Compound & Symmetry & Case & Theory & Remark & Magnetic moment per atom [Bohr magnetons per atom] & measured \\
\hline
Sc2RuAlO6 & I4/m, #87 & - & LDA+U & - & 0.10 & - \\
1T-CrTe2 & P-3m1 & - & HSE06 hybrid DFT & - & 0.89 & saturation moment per atom 0.7 μB (magnetisation) \\
Co3Pt2Ni3 & P-4m2, #115 & +1.6% biaxial strain parallel to (001) & DFT-LDA & - & 0.93 & - \\
Sr3Fe2O5 & Immm, #71 & +0.5% biaxial strain parallel to (001) & HSEsol & doubtful & 0.80 & - \\
VTaSe4 & P-6m2, #187 & -1% biaxial strain parallel to (0001) & PBE+D3(BJ) & - & 0.17 & - \\
double perovskite barium nickel tungstate & - & - & DFT (PBEsol) & - & 0.20 & - \\
Sr2Y2Ni4O11 & Cmmm, #65 & - & r2SCAN meta-GGA & - & 0.21 & - \\
BaFe2HfO6 & P4/mmm, #123 & - & DFT-LDA & - & 0.41 & - \\
Cu2SnGeO6 & R3 & - & HSE06 hybrid DFT & - & 0.20 & - \\
ordered VS0.5Se1.5 & P3m1, #156 & lattice fixed to that of Mo2SSe3 & DFT (PBEsol) & - & 0.28 & - \\
Sr3IrCr2O9 & C2/c, #15 & - & PBE+U & - & 0.00 & - \\
FeCoAl2As2 & R-3m, #166 & +1% biaxial strain parallel to (11-20) & DFT (PBE) & - & 0.07 & - \\
NaMnBi & P4/nmm, #129 & - & DFT (PBE) & - & 0.00 & - \\
Mn2NiAuSb2 & R3m, #160 & at 4 gigapascals & DFT-LDA & - & 1.45 & - \\
WVS4 & P-6m2, #187 & - & DFT (PBEsol) & - & 0.08 & - \\
Na5CrF8 & R-3m & - & PBE+U & - & 0.21 & - \\
ScMn5Sn2C2 & I4/mmm, #139 & +1.5% biaxial strain parallel to (110) & PW91 & - & 1.56 & - \\
LiGd3GeS7 & P63, #173 & - & PBE+U & - & 1.75 & - \\
barium hypomanganate & R-3m, #166 & +1.5% [0001] uniaxial strain & DFT (PBEsol) & - & 0.31 & - \\
RbFeCl3 & P63/mmc, #194 & under biaxial strain of +2% in the (0001) plane, other dimensions fixed & DFT-LDA & - & 0.80 & - \\
CoCu & P-6m2 & on the lattice of CoPd & DFT (PBE) & - & 0.88 & - \\
GdCuAs2 & P4/nmm, #129 & - & r2SCAN+D4 & - & 1.74 & - \\
Fe5CoNi2B8 & Pm, #6 & - & rSCAN & - & 0.60 & - \\
KCoSi3O8 & P-1, #2 & - & PBE+U & - & 0.00 & - \\